CsCl-type CaTl in Pm$\bar{3}$m, applied [001]–[110] shear of +2.25% | PBE+D3(BJ) | wavenumber of the lowest-lying optical phonon at the Brillouin zone centre (negative if imaginary) 131.5 cm⁻¹
Sb$_2$Se$_3$ in Pnma | PET-OMAD-S+D3(BJ) (machine-learned potential) | mean atomic volume 25 Å3/atom; vs lab value: volume = 26.92 Å³/atom (diffraction)
zinc chromium oxide (ZnCr$_2$O$_4$) in I4$_1$/amd | PBEsol+U | magnetic moment per atom 0.0 μ_B/atom
magnesium chloride (MgCl$_2$), atomically thin sheet | PET-OMat-S+D3(BJ) (machine-learned potential) | wavenumber of the lowest-lying optical phonon at the Brillouin zone centre (negative if imaginary) 152.4 cm⁻¹